First-principles data

- Ba4Ag3Sn (space group Pmm2, #25): r2SCAN CIELAB lightness 74, a* 1, CIELAB b* 11, C*_ab 11
- C10H24CuN4O14 (space group P-1, #2): r2SCAN+rVV10 energy separation between the spin-up and spin-down valence band maxima 0.45 eV, opposite-spin conduction band edge above the CBM 1.11 eV
- Y2ZrPd5Al2 (space group P4/mbm): r2SCAN imaginary part of the interband dielectric function at 3 eV 8.6, imaginary part of the interband dielectric function at 5 eV 8.7
- C14H32N2O8P2 (space group P-1): r2SCAN+rVV10 nearest-neighbour bond length d(H–N) 1.01 Å, nearest-neighbour bond length d(C–H) 1.10 Å, nearest-neighbour bond length d(C–O) 1.23 Å, nearest-neighbour bond length d(H–P) 1.42 Å
- Li2MgPdO4 (space group P2/m, #10): r2SCAN formation energy -1.8 eV atom⁻¹
- DyHoO2Te (space group P21/m, #11): r2SCAN (remark: 4f levels left out) formation energy relative to the convex hull 0.0 meV per atom, density 8.06 g/cm3, formation energy per atom including spin-orbit coupling -3.297 eV atom⁻¹
- Sc6Ni5Sn (space group Cmmm, #65): r2SCAN reflection dip wavelength λ_dip 690 nm, reflectance at the dip 34 %
- La3Cu2In7 (space group Cmmm, #65): r2SCAN nearest-neighbour bond length d(Cu–In) 2.56 Å, nearest-neighbour bond length d(La–In) 3.26 Å
- Ba2SnSb2 (space group Immm, #71): r2SCAN+rVV10 incompressibility 39 GPa
- Ir4Zn (space group I4/m, #87), recoil-free γ-ray resonance absorption by iridium-193: r2SCAN Ir isomer shift relative to Ir metal -0.01 mm/s
- Sc2Fe3Ir (space group R-3m): r2SCAN elastic tensor component C11 239 GPa, elastic tensor component C12 90.1 GPa, elastic tensor component C13 90.4 GPa, elastic tensor component C33 284 GPa, elastic tensor component C44 83.7 GPa, elastic tensor component C14 18.6 GPa
- RbGdMnO3 (space group Cmcm, #63): r2SCAN+U shifted to the HSE06 gap direct absorption onset at α = 1 μm⁻¹ 3.33 eV, theoretical absorption onset energy minus bandgap 0.59 eV, direct absorption onset at α = 10 μm⁻¹ 4.65 eV, direct contribution to the absorption coefficient at 589 nm 0.00 per μm, η_max of an ideal 0.5 μm thick solar cell (direct transitions only) 1.6 %
- CsInNbCl6 (space group C2/c, #15): r2SCAN+rVV10 shifted to the HSE06 gap index of refraction for b-polarized light (589 nm) 1.86, RI at 589 nm (close to the ab-plane normal) 1.87, refractive index at 589 nm in a direction 10° from the a axis 2.06
- WO2F2 (space group Pmc21): r2SCAN+rVV10 Bader partial charge averaged over W sites 3.26 e, Bader partial charge averaged over O sites -1.03 e, Bader partial charge averaged over F sites -0.60 e
- ScCu2Zn (space group Fm-3m, #225): r2SCAN reflection dip wavelength λ_dip 490 nm, reflectance at the dip 30 %
- Nb3WMo (space group C2/m, #12): r2SCAN free-carrier plasma frequency 6.97 eV, root-mean-square Fermi velocity 6.70 ×10⁵ m/s, ρλ 7.23 ×10⁻¹⁶ Ω m², smallest principal plasma frequency 6.45 eV, ħω_p (max) 7.76 eV, product of bulk resistivity and mean free path (ρ_0λ) along the optimal axis 5.79 ×10⁻¹⁶ Ω m²
- La2Au3InGa4 (space group P-4m2, #115): r2SCAN elastic tensor component C11 153 GPa, elastic tensor component C12 45.7 GPa, elastic tensor component C13 78.7 GPa, elastic tensor component C33 133 GPa, elastic tensor component C44 47.4 GPa, elastic tensor component C66 32.8 GPa
- Hf4GeAs3 (space group P-3m1, #164): r2SCAN hafnium 5d occupation number per atom 3.0, centroid of the occupied Hf 5d PDOS (E_F = 0) -3.18 eV, germanium 4s occupation number per atom 1.3, centroid of the occupied Ge 4s PDOS (E_F = 0) -9.26 eV, germanium 4p occupation number per atom 3.1, centroid of the occupied Ge 4p PDOS (E_F = 0) -2.93 eV
- LaWN3 (space group Ama2): r2SCAN electronic band gap at the r2SCAN level without SOC 1.67 eV; vs measured: LaWN3 (R3c): band gap = 1.2 eV (powder)
- GdYAg2O4 (space group P-3m1, #164): r2SCAN nearest-neighbour bond length d(Ag–O) 2.05 Å, nearest-neighbour bond length d(Y–O) 2.29 Å, nearest-neighbour bond length d(Gd–O) 2.31 Å
- Pb2InGaS5 (space group Cmc21): r2SCAN atomic volume 24 A^3/atom
- KCo3Fe(PO4)3 (space group Pnnm, #58): HSE06 max. abs. magnetic moment per Fe atom (within atomic spheres) 3.44 μ_B, max. abs. magnetic moment per Co atom (within atomic spheres) 2.63 μ_B
- C14H12MnN2O6 (space group P21/c, #14): HSE06 theoretical E_g (direct) 2.58 eV
- Sr5VN5 (space group Pbcm, #57): r2SCAN K/G 1.94, compressional wave velocity 5.47 km s⁻¹, transverse speed of sound 3.02 km s⁻¹, average elastic wave velocity v_m 3.37 km s⁻¹, Debye characteristic temperature 382 K, minimum lattice thermal conductivity 0.93 W/m-K